Computed values

r2SCAN+rVV10 gives AuI2Cl [P21/m] a density ρ of 6.36 g/cm^3 and a cohesive energy of the solid of 2.15 eV atom⁻¹.
HSE06 hybrid DFT gives PbFCl-type lanthanum fluoride selenide a theoretical minimum vertical gap between the valence and conduction bands of 1.93 eV and a density ρ of 6.38 g/cm^3. As measured, it has a band gap of 2.2 eV.
constrained RPA (on PBEsol's bands without spin) gives Cu(OH)Cl [P21/c] a constrained-RPA on-site interaction U for the frontier d manifold of 3.1 eV, an intra-atomic exchange parameter J_cRPA for the frontier d states of 0.38 eV, a U/W for the frontier d manifold in the constrained random-phase approximation of 2.31 and an energy cost of moving an electron between two ions divided by the hopping broadening of its orbitals of 2.41.
r2SCAN+rVV10 predicts that Cl1 Eu1 F6 P1 [P4/nmm, No. 129] (remark: the magnetic order is undecided) has a total magnetic moment per atom of 0.78 μB per atom.
DFT (PBE) gives Ba4Fe3GeO12 [Im-3] a formation enthalpy of -1.95 eV atom⁻¹.
optB86b-vdW gives Ag1 K1 S1 [P6_3/mmc, No. 194] a formation enthalpy of -0.72 eV atom⁻¹.
DFT (PBE) gives Cu3 Gd2 Ni1 [Pmc2_1, No. 26] a density ρ of 8.65 g/cm^3, a formation energy with respect to competing phases of 12 meV atom⁻¹, a cohesive energy of the solid of 4.06 eV atom⁻¹ and a density of states at the Fermi level of 0.65 per eV per atom.
r2SCAN+rVV10 gives Ba4 Bi1 Sr1 Tl2 [I4/mcm, No. 140] a density ρ of 6.27 g/cm^3, a formation energy with respect to competing phases of 3 meV atom⁻¹, a cohesive energy of the solid of 2.94 eV atom⁻¹ and a density of states at the Fermi level of 0.33 per eV per atom.